InBi (space group P4/nmm), (100) surface, 9.8 Å film; DFT (LDA) (remark: doubtful); DOS within ~0.2 eV of EF: 0.399 states/eV per atom
VRhSb (space group F-43m); DFT (LDA); DOS within ~0.2 eV of EF: 0.927 states/eV per atom; Fermi-surface average of vF: 1.616 10⁵ m/s; spin polarization ratio near the Fermi energy: 98.74 %; largest atomic spin magnetic moment: 1.076 μB
tetragonal Ru5Pt4(001) surface (space group I4/mmm, tetragonal), 5.7 Å thick; DFT-r2SCAN; average nearest-neighbour interatomic distance: 2.620 Å; film thickness (nucleus to nucleus): 3.744 Å; shortest interatomic distance: 2.571 Å
TaMoS2Se2 (space group P2/m), sheet, 1 layer; N12 (remark: doubtful: it includes the strain energy of another functional's geometry); formation energy per atom: -0.86 eV/atom
hexagonal TiMo3Te8 (space group P-6m2, hexagonal), neutral titanium interstitial, 36-site supercell; DFT-HSE06; DOS within ~0.4 eV of EF: 0.137 states/eV per atom
V6Cr5Al (space group C2/m), Ti substituting for V (next to 1 Al, 7 Cr and 6 V), 1 in 12; DFT (LDA); DOS within ~0.4 eV of EF: 0.971 states/eV per atom
Ta2MoWSi2C6 (space group Cm); AM05; DOS within ~0.4 eV of EF: 0.422 states/eV per atom
orthorhombic neptunium triiodide (NpI3) (space group Cmcm, orthorhombic); rVV10+SOC; magnetic moment: 0.94 Bohr magnetons per atom
monoclinic Pb2Sn2SeTe3 (space group C2/m, monoclinic); DFT-r2SCAN; V/N: 32.2 Å^3/atom
orthorhombic germanium dioxide (GeO2) (space group Pna2_1, orthorhombic); DFT-PBEsol; V/N: 15.6 Å^3/atom [expt.: GeO2 (P42/mnm): volume 9.20 Å³/atom (diffraction)]
tetragonal Pt5SiBi (space group P4/mmm, tetragonal), neutral platinum-site vacancy (11-fold site), 28-site supercell; rMS-RPBEl; DOS within ~0.4 eV of EF: 0.422 states/eV per atom
tetragonal SrAg2GaSi (space group I4mm, tetragonal); PET-OMat-S (machine-learned potential); elastic tensor component C44: 30.21 GPa; VRH Poisson's ratio: 0.301; isotropic aggregate VP: 3.904 km/s; transverse acoustic velocity vT in polycrystalline form: 2.083 km/s; Debye temperature (elastic): 249.3 K
Ga7Te10 (space group R32), Cu substituting for Ga (site 2 of 3), 1 in 14; DFT-r2SCAN; calculated largest energy gap near the Fermi level: 1.222 eV; calculated HOMO-LUMO energy gap ΔEHL: 1.222 eV
tetragonal Y4ScAg5 (space group P4/mmm, tetragonal); DFT-r2SCAN; DOS within ~0.2 eV of EF: 0.602 states/eV per atom
chalcopyrite zinc silicon nitride; r2SCANh; calculated largest energy gap near the Fermi level: 4.549 eV; calculated HOMO-LUMO energy gap ΔEHL: 4.549 eV
Ge3BiGaTe6 (space group Cm), neutral Te vacancy (site 1 of 6), 33-atom cell; rVV10; average outward displacement of the defect's nearest neighbors: 0.296 Å; maximum host-atom displacement: 0.316 Å
orthorhombic Hf3CoGe2 (space group Pnma, orthorhombic); optB88-vdW; DOS within ~0.4 eV of EF: 0.643 states/eV per atom
Ti6Sn2O (space group Fm-3m), (111) surface, 14.3 Å film; DFT-HSE06; calculated Eg: 0.00 eV
AlB2-type scandium diboride (space group P6/mmm, hexagonal), substitutional lead impurity at the scandium site, doped with 12.5% lead; r2SCAN-L; DOS within ~0.4 eV of EF: 0.313 states/eV per atom
tetragonal NbVMo6 (space group P4/mmm, tetragonal), substitutional tungsten impurity at the molybdenum site (site 2 of 3), 1 in every 24 substituted; vdW-DF-cx (remark: doubtful: it includes the strain energy of another functional's geometry); substitutional energy: -0.07 eV
Cd5HgSe6 (space group P31m); PET-OMAD-S+D3(BJ) (machine-learned potential); V/N: 27.4 Å^3/atom
trigonal Nb4Mo5 (space group P-3m1, trigonal), substitutional tungsten impurity at the niobium site (next to 8 Mo and 6 Nb), 1 in every 16 substituted; optPBE-vdW; DOS within ~0.4 eV of EF: 0.565 states/eV per atom
Y2Cu4GaAl3 (space group P-4m2), neutral Al-on-Y antisite, 30-atom cell; DFT-r2SCAN; average outward displacement of the defect's nearest neighbors: -0.001 Å; maximum host-atom displacement: 0.245 Å
Ga2Al2N3P (space group R3m), (11-20) surface, 8.2 Å film; DFT-HSE06; electron affinity: 3.46 eV
tetragonal RhCo4Al5 (space group P4/mmm, tetragonal); PET-OMat-S (machine-learned potential); formation energy per atom: -0.69 eV/atom
trigonal Hf2ZrNb2S10 (space group P3m1, trigonal), substitutional bismuth impurity at the niobium site (site 1 of 2), 1 in every 6 substituted; r2SCAN+D3(BJ); substitutional energy: 2.82 eV
Cd3S2Te (space group Imm2), (100) surface, 4.3 Å film; MACE-MPA-0 (machine-learned potential); specific surface energy: 0.18 J/m^2
rhombohedral Co5NiCu(11-20) surface (space group R3m, rhombohedral), 6.1 Å thick; DFT-r2SCAN; specific surface energy: 2.45 J/m^2
vanadium diselenide (VSe2), substitutional iodine impurity at the selenium site in a sheet, 1 in every 24 substituted; EV93; calculated HOMO-LUMO energy gap ΔEHL: 0.000 eV
rhombohedral Ba3MoO6 (space group R-3, rhombohedral), substitutional niobium impurity at the molybdenum site (site 2 of 2), 1 in every 4 substituted; vdW-DF-cx; calculated largest energy gap near the Fermi level: 2.512 eV; calculated HOMO-LUMO energy gap ΔEHL: 0.000 eV
La6IrO12 (space group R-3), neutral O vacancy (next to 4 La), 38-atom cell; HISS (remark: doubtful); calculated largest energy gap near the Fermi level: 2.662 eV
monoclinic lead titanate (PbTiO3) (space group P2_1/m, monoclinic), neutral oxygen-site vacancy (2-fold site), 30-atom supercell, elemental reference states; DFT-r2SCAN; formation enthalpy: 4.77 eV